First-principles data

Crystal & Space group & Case & experiment & Functional & Remark & Result \\
\hline
Sr2AgSi3 & Fmmm & - & - & r2SCAN meta-GGA & - & mass density 4.25 g/cm³; ΔE vs. competing phases -115 meV atom⁻¹; cohesive energy per atom 3.94 eV/atom; Fermi-level density of states 0.12 per eV per atom \\
LiSi2N3 & Cmc21 & - & band gap = 6.4 eV (powder) & DD-r2SCANH & - & calculated band gap 7.63 eV \\
B$_2$O$_4$Sr & Pbcn & - & - & r2SCAN+rVV10 & - & static dielectric constant 6.2 \\
MoBeB4 & P-6m2 & - & - & r2SCAN meta-GGA & - & mass density 4.95 g/cm³; ΔE vs. competing phases 101 meV atom⁻¹; cohesive energy per atom 5.88 eV/atom; Fermi-level density of states 0.06 per eV per atom \\
perovskite NaSbO3 & Pnma & - & NaSbO3 (ilmenite, R-3): band gap = 3.6 eV & r2SCAN meta-GGA & - & calculated band gap 2.12 eV \\
FIn$_2$N$_3$Zn$_2$ & Pmc2$_1$ & - & - & r2SCAN+rVV10 & - & volume 14.2 Å³/atom \\
AsK$_2$S$_3$Tl & P2$_1$3 & - & - & G0W0@r2SCAN (with r2SCAN's spin-orbit coupling added) & - & calculated direct QP gap (G₀W₀+SOC) 3.70 eV \\
CuZrTaS5 & P21/m & - & - & r2SCAN+rVV10 & or more & maximum directional electron effective mass 50 m_e; hole effective mass in the heaviest direction 50 m_e \\
CaCuLi$_6$Mg$_2$ & R-3m & - & - & r2SCAN meta-GGA & - & net spin moment 0.00 Bohr magnetons per atom \\
BeBrI & Pmm2 & temperature: 300, carriers: holes, doping: 19 & - & strained cells' stresses (r2SCAN+rVV10) & - & longitudinal modulus used as AMSET input 39 GPa \\
O$_4$SbV & Pmn2$_1$ & - & - & at 0 K, PBEsol & - & maximum clamped Pockels coefficient r^S 5.77 pm/V; largest n³r at constant strain 58.5 pm/V; maximum clamped n³r/ε (ε along the applied field) 5.53 pm/V \\
ScTeZr$_2$ & I-4 & - & - & r2SCAN meta-GGA & - & root-mean-square Fermi speed ⟨v_F²⟩^(1/2) 1.59 10⁵ m/s \\
B$_2$F$_4$H$_4$Na$_2$ & P-42m & - & - & HSE06 hybrid DFT & - & calculated band gap 7.53 eV \\
B$_2$F$_7$K & P1 & - & - & r2SCAN+rVV10 & - & net spin moment 0.00 Bohr magnetons per atom \\
K$_4$P$_2$Zn & R-3m & - & - & Boltzmann equation in r2SCAN+rVV10 & - & average lattice thermal conductivity at room temperature from the Boltzmann transport equation with r2SCAN 1.60 W/(m K) \\
AgO$_2$Pb & R-3m & - & - & r2SCAN meta-GGA & - & root-mean-square Fermi speed ⟨v_F²⟩^(1/2) 4.45 10⁵ m/s \\
Cu$_3$O$_{19}$Ta$_7$ & P6$_3$/m & - & - & HSE06 hybrid DFT & - & calculated min. direct gap 2.64 eV \\
AlSrZn$_4$ & Cmmm & - & - & r2SCAN, for the best-conducting or the mean polarisation & - & ħω_p of the lowest plasmon (most conductive polarisation or polarisation average) 12.07 eV \\
F$_6$LuNa$_3$ & R3 & - & - & r2SCAN+rVV10 & without LO-TO splitting & highest optical phonon frequency at Γ 480 cm-1 \\
Na8Ga26N25 & P3m1 & - & - & r2SCAN, from the Fermi surface & - & directionally averaged Drude plasma energy 2.43 eV \\
Ca$_4$Ga$_3$Si$_5$ & Pmm2 & - & - & DFT (PBEsol) & - & net spin moment 0.00 Bohr magnetons per atom \\
CaIn$_2$N$_2$ & P6$_3$/mmc & - & - & DD-r2SCANH with spin-orbit coupling & - & calculated band gap 1.48 eV \\
AlHf$_4$Pd & I422 & - & - & isotropic Eliashberg theory in PBEsol & - & superconducting transition temperature from isotropic Eliashberg theory 5.3 K \\
AsCaPd & P-62m & - & - & PET-OMAD, Reuss's bound at 300 K (on a structure that the potential relaxed and DFT didn't) & - & Reuss bulk modulus at room temperature from a machine-learning interatomic potential 81 GPa \\
BaNi$_2$P$_2$ & I4/mmm & - & - & r2SCAN+rVV10 & - & volume 18.1 Å³/atom \\
O$_6$PtTeZn & P321 & - & - & r2SCAN meta-GGA & - & ΔE$_f$ -1.07 eV/atom \\
ilmenite AgO$_3$Sb & - & - & - & an independent-particle absorption spectrum (r2SCAN+rVV10, shifted to HSE06's gap) & - & birefringence Δn at 589 nm 0.034; refractive index at 589 nm 2.10; calculated energy of the absorption threshold above the fundamental gap 0.59 eV \\
Lu$_2$Mo$_3$O$_{12}$ & Pbcn & - & - & r2SCAN meta-GGA & - & static dielectric constant 7.0 \\
BeErSi & P6$_3$/mmc & - & - & r2SCAN meta-GGA & - & volume 16.9 Å³/atom \\
Sillén-type BaBiBrO$_2$ & Cmcm & - & - & r2SCAN+rVV10 & - & calculated min. direct gap 3.68 eV \\
Nb2Pd2Zn & I4/mmm & - & - & DFT (PBE) & - & ħω_p (minimum over directions) 4.85 eV; ω$_p$ (maximum over directions) 5.22 eV; root-mean-square Fermi speed ⟨v_F²⟩^(1/2) 5.58 10⁵ m/s; ρ × λ 11.9 10⁻¹⁶ Ω m²; ρ × λ (best axis) 11.8 10⁻¹⁶ Ω m²; resistivity scaling figure of merit ρ$_0$ × λ (worst axis) 12.1 10⁻¹⁶ Ω m² \\
LaBeN2 & I-42d & - & - & r2SCAN meta-GGA & - & net spin moment 0.23 Bohr magnetons per atom \\